Calculated properties

Task: estimate the PBE+D3(BJ) result for Nb4S5Te3 (Cm).
Answer: density of states within about 0.4 eV of the Fermi energy 0.690 states/eV per atom

Task: estimate the LDA result for Zn replacing Li (ZnLi) (next to 4 Li, 1 Na and 3 Sc) in Na-Li-Sc compound NaLi6Sc (R-3m) (1/24 substitution).
Answer: density of states within about 0.4 eV of the Fermi energy 0.741 states/eV per atom

Task: estimate the PBE result for BaSc4Si3 (P4/mmm).
Answer: density of states within about 0.4 eV of the Fermi energy 0.765 states/eV per atom

Task: estimate the PBE result for YHf (C2/m).
Answer: density of states within about 0.4 eV of the Fermi energy 1.182 states/eV per atom

Q: What does GFN1-xTB (tight binding) give for NbWSe4 (Pmmn)?
A: The density of states within about 0.4 eV of the Fermi energy is 0.557 states/eV per atom.

Task: estimate the PBE result for Ga substituting for Si (site 2 of 2) in NbSiC2 (P3m1) (12.5% Ga).
Answer: density of states within about 0.4 eV of the Fermi energy 0.227 states/eV per atom

Q: What does PBEsol give for a neutral N vacancy (site 4 of 4) in Zr3Ti4N7 (C2/m) (42-atom cell)?
A: The density of states within about 0.4 eV of the Fermi energy is 0.405 states/eV per atom.

Q: What does r2SCAN give for a 2D slab of NbTaS2Se2 (remark: doubtful)?
A: The density of states within about 0.4 eV of the Fermi energy is 0.620 states/eV per atom.

Q: What does PBE give for In3AsSb2 (P3m1) (remark: doubtful)?
A: The density of states within about 0.4 eV of the Fermi energy is 0.055 states/eV per atom.

Task: estimate the PBE result for a neutral S vacancy (site 2 of 3) in Cu2SSe (P3m1) (36-atom cell).
Answer: density of states within about 0.4 eV of the Fermi energy 0.419 states/eV per atom

Task: estimate the PBEsol result for a neutral vacant Sb site (VSb) (next to 1 Al and 3 Ga) in Ga4AlAs2Sb3 (R3m) (supercell size: 30 atoms).
Answer: density of states within about 0.4 eV of the Fermi energy 0.165 states/eV per atom

Task: estimate the PBEsol result for W2Mo3N5 (tungsten molybdenum nitride) (P-6m2).
Answer: density of states within about 0.4 eV of the Fermi energy 0.548 states/eV per atom

Task: estimate the rev-vdW-DF2 result for a neutral N vacancy (next to 6 Ti) in HfTi4N5 (C2/m) (30-atom cell).
Answer: density of states within about 0.4 eV of the Fermi energy 0.437 states/eV per atom

Task: estimate the PBE result for the Zr-Fe compound Zr2Fe (I4/mcm).
Answer: density of states within about 0.4 eV of the Fermi energy 1.061 states/eV per atom

Task: estimate the PBEsol result for SnGe (tin germanide) (P3m1).
Answer: density of states within about 0.4 eV of the Fermi energy 0.139 states/eV per atom

Experimentally, GdRu2Si2 (I4/mmm) has an ordered moment of 6.98 μB (for Gd, at 5 K, by neutron diffraction, on a powder).
Q: What does LDA (VWN) give for GdRu2Si2 (gadolinium ruthenium silicide) (I4/mmm)?
A: The density of states within about 0.4 eV of the Fermi energy is 0.589 states/eV per atom, the electron spin polarization in an energy window around E_F is -16.14 % and the maximum local spin moment is 6.947 Bohr magnetons.

Task: estimate the PBEsol result for the Ag-Mg-Zn compound AgMgZn (Cmcm).
Answer: density of states within about 0.4 eV of the Fermi energy 0.279 states/eV per atom and maximum zone-centre phonon frequency ω_max of the modelled cell 359.1 cm-1

Task: estimate the PBE result for In replacing Sn (InSn) (6-fold site) in Pd-Au-Sn compound Pd2AuSn2 (P3m1) (1/12 substitution) (remark: doubtful).
Answer: density of states within about 0.4 eV of the Fermi energy 0.326 states/eV per atom

Q: What does vdW-DF-cx give for TiNb2N3 (titanium niobium nitride) (Cmcm)?
A: The density of states within about 0.4 eV of the Fermi energy is 0.383 states/eV per atom.

Task: estimate the PBEsol result for P substituting for C in Si3C (P3m1) (1 in 9).
Answer: density of states within about 0.4 eV of the Fermi energy 0.234 states/eV per atom

Task: estimate the r2SCAN result for Ni5AuZn6 (Pmmm).
Answer: density of states within about 0.4 eV of the Fermi energy 0.326 states/eV per atom

Task: estimate the PBE result for Ti5Se4 (titanium selenide) (I4/m).
Answer: density of states within about 0.4 eV of the Fermi energy 0.756 states/eV per atom

Task: estimate the vdW-DF-C09 result for neutral Mo on the Ta site (MoTa) in TaMoS4 (tantalum molybdenum sulfide) (P-6m2) (supercell size: 24 atoms).
Answer: density of states within about 0.4 eV of the Fermi energy 0.284 states/eV per atom

Task: estimate the PBE+D3(BJ) result for neutral Ta on the Hf site (TaHf) (site 2 of 2) in Hf2TaS5Se (P3m1) (supercell size: 36 atoms).
Answer: density of states within about 0.4 eV of the Fermi energy 0.307 states/eV per atom